First-principles data

TaPd7 (C2/m)
functional: r2SCAN meta-GGA
V/N: 15.1 Å³ per atom

alpha-lithium oxide
functional: DFT (PBEsol)
V/N: 8.0 Å³ per atom
experiment: volume 8.22 Å³/atom (diffraction)